First-principles data

Formula & Space group & observed & Method & Remark & Result \\
\hline
Bi8MoSb3S16Br4 & #2 & - & r2SCAN+rVV10 & - & largest atomic magnetic moment 1.91 μ_B; μ_0M 0.00 T; min(E_non-FM) − E_FM -12 meV per magnetic atom \\
Fe2Ni3 & #139 & Fe0.4Ni0.6 (alloy, Fm-3m): saturation moment per atom 1.5 μB (magnetisation) & DFT (r2SCAN) & - & largest atomic magnetic moment 2.96 μ_B; μ_0M 1.64 T; absolute value of the spin polarization at E_F 55 %; min(E_non-FM) − E_FM 31 meV per magnetic atom \\
Cu8RhB8C31N32 & P1 & - & DFT (r2SCAN) & the magnetic order is undecided & largest atomic magnetic moment 0.36 μ_B; μ_0M 0.01 T; min(E_non-FM) − E_FM 0.0 meV per magnetic atom \\
MnTe7S8O32 & #1 & - & hybrid DFT (HSE06) & the magnetic order is undecided & largest atomic magnetic moment 2.49 μ_B; μ_0M 0.05 T \\
Bi7Ga16TaS32 & #79 & - & r2SCANh & the magnetic order is undecided & largest atomic magnetic moment 1.03 μ_B; μ_0M 0.02 T \\
Ti2VTe4 & #12 & - & DFT (r2SCAN) & - & largest atomic magnetic moment 2.42 μ_B; μ_0M 0.07 T; absolute value of the spin polarization at E_F 93 % \\
trirutile-type NiSb2O6 & - & ordered moment 1.6 μB (for Ni, 1.5 K, neutron powder diffraction) & DFT (r2SCAN) & - & largest atomic magnetic moment 1.66 μ_B; μ_0M 0.00 T; min(E_non-FM) − E_FM -9 meV per magnetic atom \\
Co5Al6 & P-3m1 & - & DFT (r2SCAN) & - & largest atomic magnetic moment 0.69 μ_B; μ_0M 0.00 T; absolute value of the spin polarization at E_F 0.00 %; min(E_non-FM) − E_FM -6 meV per magnetic atom \\
SmMn6Sn6 & #191 & SmMn6Sn6 (Immm): saturation moment per atom 1 μB (2 K, magnetization isotherms) & DFT (r2SCAN) & 4f moments left out; the magnetic order is undecided & largest atomic magnetic moment 3.81 μ_B; μ_0M 0.95 T; absolute value of the spin polarization at E_F 20 %; min(E_non-FM) − E_FM 2 meV per magnetic atom \\
RhO2 & #136 & - & DFT (r2SCAN) & the magnetic order is undecided & largest atomic magnetic moment 0.33 μ_B; μ_0M 0.27 T; absolute value of the spin polarization at E_F 22 %; min(E_non-FM) − E_FM 1 meV per magnetic atom \\
Mn2C & #58 & - & DFT (r2SCAN) & - & largest atomic magnetic moment 2.55 μ_B; μ_0M 1.95 T; absolute value of the spin polarization at E_F 13 %; min(E_non-FM) − E_FM 75 meV per magnetic atom \\
Ni5Pt4 & #139 & - & DFT (r2SCAN) & - & largest atomic magnetic moment 1.01 μ_B; μ_0M 0.59 T; absolute value of the spin polarization at E_F 75 %; min(E_non-FM) − E_FM 14 meV per magnetic atom \\